Calculated properties

Measurements on N2SrZn2 (P-3m1) find a band gap of 1.6 eV (powder). We ran r2SCAN on N<sub>2</sub>SrZn<sub>2</sub> (space group P-3m1, no. 164) and found that its theoretical band gap is 0.94 eV.

We ran r2SCAN on Ti2TaMoNb2C6 (space group C2) (-1.5% biaxial strain in the (001) plane) and found that its lowest optical phonon at the zone centre (negative if imaginary) is 86.31 cm⁻¹.

When Ca2PbCl6 (space group C2/m) (on the lattice of Ca2PbBr6) is calculated with HSE06, the theoretical smallest direct gap is 5.026 eV.

We ran PBEsol on MgZn3STeSe2 (space group Pmm2) and found that its transverse speed of sound in a polycrystal is 2.234 km/s and its elastic Debye temperature is 259.3 K.

When Mo2GeSi3 (space group Amm2) is calculated with MS-PBEl, the density of states within about 0.2 eV of the Fermi level is 0.083 states/eV per atom.

When AsCaP<sub>3</sub>Pd<sub>2</sub> (space group Imm2, no. 44) (+2.4% biaxial strain in the (001) plane) is calculated with BEEF-vdW, the theoretical band gap is 0.00 eV.

When Cd<sub>5</sub>S<sub>5</sub>SeZn (space group P3m1, no. 156) is calculated with Stillinger-Weber (force field), the lowest optical phonon at the zone centre (negative if imaginary) is 43.95 cm⁻¹.

When Cu<sub>2</sub>Ge<sub>4</sub>MoV (space group P4mm, no. 99) is calculated with PBEsol, the density of states within about 0.2 eV of the Fermi level is 0.457 states/eV per atom, the shear modulus (Hill average) is 72.54 GPa, the Young's modulus (Hill average) is 188.7 GPa, the elastic constant C11 is 233.5 GPa, the elastic constant C12 is 142.3 GPa and the elastic constant C13 is 116.0 GPa.